monoclinic ZrO2 (space group P21/c), neutral Li interstitial, 24-atom cell
functional: DFT-PBE
computed largest eigenvalue gap in the neighborhood of the Fermi level: 3.539 eV
computed gap between the highest occupied and lowest unoccupied levels: 0.000 eV
experiment: undoped ZrO2 (P21/c): band gap = 5.5 eV

TiSnS4 (110) (space group No. 74), thickness t = 10.2 Å
functional: DFT-PBE
electron affinity χ: 5.41 eV

Sr2CuO3 (010) (space group No. 71), thickness t = 6.0 Å
functional: DFT-PBE
density of states within about 0.2 eV of the Fermi energy: 0.374 states/eV per atom

CaMg2 (space group No. 194)
functional: PBEsol+D3(BJ)
remark: doubtful: it includes the strain energy of another functional's geometry
formation enthalpy: -0.11 eV per atom
experiment: formation enthalpy = -40.2 kJ/mol (Laves phase, 298 K, Sn solution calorimetry)

Mg3ZnCd2Te6 (space group No. 157)
functional: TPSS
electron effective mass m*: 0.13 mₑ

wurtzite MgTe (10-10) (space group No. 186), thickness t = 11.9 Å
functional: PBEsol+D3
computed band gap E_g: 2.42 eV
experiment: bulk MgTe (β, wurtzite, P63mc): band gap = 3.49 eV (direct)

rock-salt PbTe (110) (space group No. 225), thickness t = 11.4 Å
functional: DFT-PBEsol
surface energy γ: 0.43 J m-2

InP, (110) thin film, thickness ≈ 8 Å, N substituted for the outermost P
functional: HSE06@PBE
remark: doubtful: the k-points may have missed a band edge, or a crossing of bands
computed band gap E_g: 0.35 eV

HfZrCN (space group R3m), neutral Zr vacancy, 28-atom cell
functional: r2SCAN+rVV10
density of states within about 0.4 eV of the Fermi energy: 0.149 states/eV per atom

PbBr2 (space group No. 156), atomically thin sheet, 2-layer
functional: DFT (LDA)
ionisation energy: 7.24 eV

Ruddlesden–Popper K2NiF4, neutral Ni monovacancy, 28-site supercell
functional: DFT-PBEsol
average displacement of first-nearest-neighbor atoms away from the defect site: 0.252 Å
maximum host-atom displacement: 0.358 Å

Ti2CN (space group No. 123), neutral N monovacancy, 32-atom supercell, referenced to the pure elements
functional: MACE-MPA-0 (machine-learned potential)
E_f: 3.06 eV

thortveitite-type Mg2As2O7 (110), thickness t = 5.1 Å
functional: SevenNet-0 (machine-learned potential)
remark: doubtful: the cells may differ in a second way, such as a distortion that only some of them made, so their differences needn't come from the stated change
surface energy γ: 0.58 J m-2

SrTaNb2O6 (space group No. 38), substitutional N impurity at the O site (next to 2 Nb), 1 in every 18 substituted
functional: DFT (LDA)
remark: doubtful: the average over energy may be far from the value at the Fermi level itself, and can even change the other way
density of states within about 0.4 eV of the Fermi energy: 0.334 states/eV per atom

NaCl-type BaS (110), thickness t = 6.7 Å
functional: PBE+D3(BJ)
ionisation energy: 3.46 eV
experiment: BaS (cubic, Fm-3m): ionisation energy = 4.9 eV (298 K, photoelectric threshold)

W2Se3Te (space group C2/m)
functional: LAK
remark: doubtful
electron effective mass m*: 0.55 mₑ